| compound | symmetry | case | functional | remark | calculated VBM–CBM gap [eV] | measured |
|---|---|---|---|---|---|---|
| wurtzite GaN | P63mc | +2.4% uniaxial strain along [1-100] | DFT-HSE06 | - | 3.0 | unstrained GaN (wurtzite, P63mc): band gap = 3.39 eV (298 K) |
| ScOI | C2/m | - | HSE06+D3(BJ) | - | 3.1 | - |
| ordered Mg₀.₅Hg₀.₂₅Zn₀.₂₅Te | P3m1 | - | rev-vdW-DF2 | - | 0.7 | - |
| InAl₂N₃ | P3m1 | - | DFT-HSE06 | - | 2.2 | - |
| Ni₄Zn₃Al | I4/mmm | 2.5 GPa | WC | - | 0.0 | - |
| Sn₄Ge₇Si | P3m1 | under biaxial strain of -1% in the (0001) plane | DFT-PBEsol | - | 0.0 | - |
| Cs₃RbHFBr₂ | Pm | - | DD-RSH-CAM | - | 6.3 | - |
| LaFeGa₅ | P4/mmm | - | DFT (LDA) | not the ground state; doubtful | 0.0 | - |
| Cr₃Al | Fm3̄m | - | r2SCAN+rVV10 | doubtful: the gap is so narrow that the bands may be crossed or inverted | 0.1 | - |
| SrZrP₂O₈ | P3̄m1 | - | DFT-HSE06 | - | 5.5 | - |
| PtInF6 | C2/m | - | rVV10 | - | 0.0 | - |
| BaSr2CaSe4 | P2/m | - | DFT (LDA) | - | 1.9 | - |
| orthorhombic yttrium indium oxide | - | +3% equibiaxial strain in (001), other strain components zero | rev-vdW-DF2 | - | 2.4 | unstrained YInO3 (P63cm): band gap = 3.8 eV (powder, diffuse reflectance edge) |
| YSc₂Al₂N₅ | I4/mmm | - | DFT-HSE06 | - | 1.1 | - |
| Ba2Au2SnSbGe4 | Amm2 | - | HSE03+SOC | - | 0.0 | - |
| ZrSnSSe₃ | Cm | - | r2SCAN+SOC | - | 0.8 | - |
| CaZn₂AlSi | Imm2 | - | DFT-HSE06 | - | 0.0 | - |
| La4Se3SCl4 | Pm | -1.2% biaxial strain in the (001) plane | DFT-HSE06 | - | 2.2 | - |
| YNi₃Cu₂ | P6/mmm | - | DFT-HSE06 | - | 0.0 | - |
| rhombohedral indium monoselenide | - | - | GW (G0W0 from PBEsol) | - | 1.1 | band gap = 1.26 eV (300 K, Photoluminescence) |
| ordered Sr₀.₅Ca₀.₅Se₀.₅Te₀.₅ | R3m | - | WC | - | 1.6 | - |
| Sr₂Hf₃O₈ | C2/m | 4.5 GPa | GW (G0W0 from HSE06) | - | 6.8 | - |
| ordered AlP₀.₄As₀.₂Sb₀.₄ | R3m | - | DFT-HSE06 | - | 0.9 | - |
| Si₆CSn₂Ge₃ | C2 | under biaxial strain of +0.8% in the (001) plane | DFT-HSE06 | - | 0.5 | - |